Simulation summary

3C-SiC (space group F-43m), under uniaxial strain of +1.2% in the [001] direction by DFT (PBEsol) -> V/N 10.4 Å³ per atom [lab value: unstrained SiC (F-43m): volume = 10.35 Å³/atom (diffraction)]
ordered Cd0.5Hg0.5Te (space group P3m1) by Stillinger-Weber (force field) -> V/N 33.8 Å³ per atom
EuIn2Si2 (space group P4mm) by PET-OMat-S (machine-learned potential) -> V/N 29.2 Å³ per atom
LaHgAl3 (space group I4mm) by SevenNet-0 (machine-learned potential) -> V/N 22.1 Å³ per atom
Ba2SnTiO6 (space group P4/mmm), under uniaxial strain of +0.5% in the [100] direction by DFT (PBE) -> V/N 14.1 Å³ per atom
SrPbSiGeO6 (space group Pmmm), +3% biaxial strain in the (001) plane by DFT (PBEsol) -> V/N 11.1 Å³ per atom
SrBaZr2O6 (space group P4/mmm) by DFT (PBE) -> V/N 14.8 Å³ per atom
InGa2Al2As5 (space group I-4m2) by DFT (PBEsol) -> V/N 23.8 Å³ per atom
ordered CdS0.6Se0.4 (space group Cm), +1.5% isotropic strain within the (001) plane by Stillinger-Weber (force field) -> V/N 26.5 Å³ per atom
Ag3Cu3Sn2 (space group Pmm2) by MACE-MPA-0 (machine-learned potential) -> V/N 17.1 Å³ per atom
tetragonal BaTiO3 (space group P4mm) by rigid-ion Morse (force field) (remark: doubtful) -> V/N 12.8 Å³ per atom [lab value: volume = 12.81 Å³/atom (298 K, diffraction)]
CdO (space group P42/mnm) by PET-MAD-S 1.6 (machine-learned potential) -> V/N 16.9 Å³ per atom [lab value: CdO (Fm-3m): volume = 12.95 Å³/atom (diffraction)]